triclinic GeIr2O5 (space group P1, triclinic) was studied in r2SCAN, where its mean atomic volume equals 10.6 Å³ per atom.
Within r2SCAN, Ti3Co8ZnSi4 (space group Pm-3m) is found to have a mean atomic volume of 11.4 Å³ per atom.
tetragonal Bi5Ga3 (space group I4/mmm, tetragonal) was studied in r²SCAN+rVV10, where its mean atomic volume equals 28.0 Å³ per atom.
ZnNi3O4 (space group Pm-3m) was studied in r²SCAN+U, where its mean atomic volume equals 9.3 Å³ per atom.
Within r2SCAN, monoclinic Ru2RhO6 (space group P21/c, monoclinic) is found to have a mean atomic volume of 10.4 Å³ per atom.
ZnInGeN3 (space group P21) was studied in r2SCAN, where its mean atomic volume equals 12.6 Å³ per atom.
Within r2SCAN, tetragonal AlReMoSi3 (space group P42/mnm, tetragonal) is found to have a mean atomic volume of 13.4 Å³ per atom.
A15 Nb3Te was studied in r2SCAN, where its mean atomic volume equals 18.3 Å³ per atom.
Within r²SCANh, Tl6Mg5PdO16 (space group P2/m) is found to have a mean atomic volume of 12.7 Å³ per atom.
Within r2SCAN, chalcopyrite AlCuS2 is found to have a mean atomic volume of 18.4 Å³ per atom. As measured, it has a volume of 18.38 Å³/atom (diffraction).
monoclinic CrZnF4 (space group P21/c, monoclinic) was studied in r²SCAN+U, where its mean atomic volume equals 12.1 Å³ per atom.
monoclinic BNO4 (space group P21/c, monoclinic) was studied in r²SCAN+rVV10, where its mean atomic volume equals 11.8 Å³ per atom.
Within r²SCAN+rVV10, triclinic Cu7Ni2Ge3P10 (space group P1, triclinic) (non-spin-polarized) is found to have a mean atomic volume of 15.6 Å³ per atom.
LiBe3BO5 (space group Pmn21) was studied in r2SCAN, where its mean atomic volume equals 7.0 Å³ per atom.
Within r2SCAN, Al2WN4 (space group Fd-3m) is found to have a mean atomic volume of 10.1 Å³ per atom.
Li3ScNi2 (space group P3) was studied in r2SCAN, where its mean atomic volume equals 15.8 Å³ per atom.